First-principles data

Re3C (space group Cmcm) (at 6 GPa) was studied in DFT (PBEsol), where its density of electronic states g(E) within roughly 0.2 eV on either side of the Fermi level equals 0.295 states/eV per atom.
4H-Ge ((0001) in-plane biaxial strain of +2.4%) was studied in GFN1-xTB (tight binding), where its volume per atom equals 25.1 Å³/atom. Experimentally, unstrained Ge (Fd-3m) has a volume of 22.63 Å³/atom (298 K, diffraction).
Within DFT (PBEsol), Mg$_2$H$_2$GeO$_5$ (space group Imm2) is found to have a direction-averaged hole mass m$_h$ (harmonic mean) of 5.834 m_e.
In$_2$GeSiO$_7$ (space group Cm) ((001) in-plane biaxial strain of -1.5%) was studied in GW (G₀W₀@PBE), where its computed lowest direct bandgap equals 4.517 eV.
Within PBE+D3(BJ), Mo3ReS5Se3 (space group Pm, no. 6) is found to have a density of electronic states g(E) within roughly 0.4 eV on either side of the Fermi level of 0.253 states/eV per atom.
Within PET-OMAD-S (machine-learned potential), perovskite BaZrS$_3$ is found to have a formation energy from the elements of -1.89 eV per atom.
Within r2SCAN meta-GGA, CaAl$_2$Ge$_2$ (space group P$\bar{3}$m1) (+1.6% [0001] uniaxial strain) is found to have a computed electronic band gap of 0.00 eV.
Within WC, L12 Ni$_3$Ge (space group Pm$\bar{3}$m) is found to have a volume per atom of 11.1 Å³/atom.
Within DFT-LDA, CoIrGeSi (space group Pmn2$_1$) is found to have a density of electronic states g(E) within roughly 0.2 eV on either side of the Fermi level of 0.603 states/eV per atom.
Within MACE-MPA-0 (machine-learned potential), Sr$_2$TiMnO$_6$ (space group P4/mmm) is found to have a lowest optical phonon frequency at Γ (imaginary shown as negative) of 10.41 cm^-1.
SnC (space group R3m) was studied in PET-OMat-S (machine-learned potential), where its volume per atom equals 16.7 Å³/atom.
Within r2SCAN meta-GGA, Zr (space group Fm-3m) is found to have a density of electronic states g(E) within roughly 0.2 eV on either side of the Fermi level of 1.420 states/eV per atom and an avg. Fermi velocity v$_F$ of 4.961 10⁵ m/s.
LiCr$_3$O$_8$ (space group Pnnm) (spin-unpolarized) was studied in AM05 (remark: doubtful: it includes the strain energy of another functional's geometry), where its E − E(FM start) equals 213.9 meV per Cr atom.
Within MACE-MPA-0 (machine-learned potential), MnFePt$_6$ (space group P4/mmm) is found to have an elastic stiffness c44 of 110.2 GPa, a VRH Poisson's ratio of 0.330, an isotropic aggregate V$_P$ of 4.518 km s⁻¹, a speed of sound (shear waves, polycrystal) of 2.276 km s⁻¹ and a θ$_D$ from elastic constants of 307.3 K.
Li$_2$Ni$_3$SbO$_8$ (space group R$\bar{3}$m) was studied in DFT (PBEsol), where its density of electronic states g(E) within roughly 0.4 eV on either side of the Fermi level equals 0.402 states/eV per atom, its electron spin polarization in an energy window around E$_F$ equals 87.48 % and its maximum local spin moment equals 0.731 Bohr magnetons.
Within rSCAN, 6H-SiC (initial space group P63mc, form 2) (remark: doubtful: it includes the strain energy of another functional's geometry) is found to have an energy per atom referenced to form 1 in space group P63mc of -0.24 meV/atom.